Simulation summary

Crystal & Space group & Case & measured & Method & Remark & Result \\
\hline
monoclinic Na$_4$H$_4$TeS$_3$ & Cm & - & - & DFT (PBEsol) & doubtful: two programs disagree under PBEsol & lowest optical phonon at the zone centre (negative if imaginary) -266.4 cm⁻¹ \\
monoclinic Cd$_2$CuInSe$_4$ & Cm & - & - & r2SCAN meta-GGA & - & density 5.596 g/cm³; mean distance to the nearest neighbour 2.529 Å; lattice constant a 15.67 Å; lattice constant b 4.220 Å; lattice constant c 7.292 Å; β of the conventional cell 117.7 ° \\
trigonal Hf$_2$TiSnC$_4$ & P3m1 & - & - & DD-RSH-CAM & - & calculated band gap 1.61 eV \\
hexagonal CaRh$_3$SnGe & P-6m2 & - & - & r2SCAN meta-GGA & - & lattice constant a 5.756 Å; lattice constant c 3.861 Å; density 8.095 g/cm³; mean distance to the nearest neighbour 2.653 Å; mean distance from Sn to its 6 nearest neighbours 2.596 Å \\
hexagonal LaZnSi & P-6m2 & under biaxial strain of +1% in the (0001) plane & - & PET-OMAD-S (machine-learned potential) & - & energy relative to the unstrained cell 1.776 meV/atom; mean in-plane stress, positive in tension 1.290 GPa \\
orthorhombic Mg$_4$MnSe$_2$Te$_3$ & Imm2 & - & - & HSE06 hybrid DFT & not the ground state & lattice constant a 4.435 Å; lattice constant b 4.434 Å; lattice constant c 30.95 Å; density 3.781 g/cm³; mean distance to the nearest neighbour 2.686 Å \\
trigonal MoTaNb$_2$C$_2$ & P3m1 & - & - & r2SCAN meta-GGA & - & volume 13.6 Å³ per atom \\
rhombohedral ordered K$_{0.2}$Na$_{0.8}$Cl & R-3m & - & - & AM05 & - & volume 24.6 Å³ per atom \\
tetragonal K$_2$AlH$_5$ & P4/mmm & - & - & vdW-DF3-opt1 & - & volume 14.7 Å³ per atom \\
monoclinic InAl$_3$Ga$_3$P$_4$Sb$_3$ & Cm & - & - & DFT (PBEsol) & without LO-TO splitting & highest zone-center phonon 419 cm⁻¹ \\
orthorhombic Ta$_2$Zr$_3$ & Fmmm & - & - & HSE06 hybrid DFT & without LO-TO splitting & highest zone-center phonon 151 cm⁻¹ \\
TlAsTe2 & R3m & - & - & DFT (PBEsol) & - & elastic constant C44 23.72 GPa; Poisson's ratio (Hill average) 0.284; longitudinal speed of sound in a polycrystal 2.946 km/s; transverse speed of sound in a polycrystal 1.618 km/s; elastic Debye temperature 173.6 K \\
cubic TiMnRhSn & F-43m & in the unit cell of TiMnCoSn & - & DFT (PBEsol) & - & largest spin moment on one atom 0.000 μB \\
cubic Ba$_2$YPdO$_6$ & Fm-3m & - & - & DFT (PBEsol) & - & formation energy -2.26 eV per atom \\
rhombohedral VTiCN & R3m & pressurized to 7.5 GPa & - & PET-OMat-S (machine-learned potential) & - & lowest optical phonon at the zone centre (negative if imaginary) 171.8 cm⁻¹ \\
tetragonal ordered Cd$_{0.25}$Hg$_{0.25}$Zn$_{0.5}$Se & P-42m & - & - & MACE-MPA-0 (machine-learned potential) & - & elastic constant C44 24.95 GPa; Poisson's ratio (Hill average) 0.336; longitudinal speed of sound in a polycrystal 3.457 km/s; transverse speed of sound in a polycrystal 1.719 km/s; elastic Debye temperature 191.6 K \\
cubic mercury telluride & F-43m & - & volume = 33.70 Å³/atom (diffraction) & r2SCAN meta-GGA & - & volume 35.5 Å³ per atom \\
cubic ZnPd$_2$Cu & Fm-3m & under biaxial strain of +0.8% in the (110) plane & - & WC & - & density of states within about 0.2 eV of the Fermi level 0.178 states/eV per atom; mean Fermi velocity 9.363 10⁵ m/s \\
orthorhombic Hf$_2$MoN$_3$ & Immm & - & - & r2SCAN meta-GGA & - & formation energy -1.38 eV per atom \\
orthorhombic Rb$_2$K$_3$AgO$_2$Te & Pmm2 & under biaxial strain of +2% in the (100) plane & - & DFT (PBEsol) & - & calculated smallest direct gap 1.462 eV \\
monoclinic ordered In$_{0.25}$Ga$_{0.75}$P$_{0.5}$Sb$_{0.5}$ & Pm & - & - & HSE06 hybrid DFT & - & density of states within about 0.2 eV of the Fermi level 0.010 states/eV per atom; shear modulus (Hill average) 36.74 GPa; Young's modulus (Hill average) 91.92 GPa; Poisson's ratio (Hill average) 0.251; Vickers hardness (empirical estimate) 5.548 GPa; longitudinal speed of sound in a polycrystal 4.659 km/s \\
alpha-germanium telluride & R3m & - & GeTe (Fm-3m): volume = 27.16 Å³/atom (diffraction) & rVV10 & - & volume 29.4 Å³ per atom \\
tetragonal FePd$_2$Pt & P4/mmm & - & - & r2SCAN meta-GGA & - & volume 14.5 Å³ per atom \\
orthorhombic Rb$_2$GeClBr$_3$ & Immm & - & - & AM05 & - & volume 35.4 Å³ per atom \\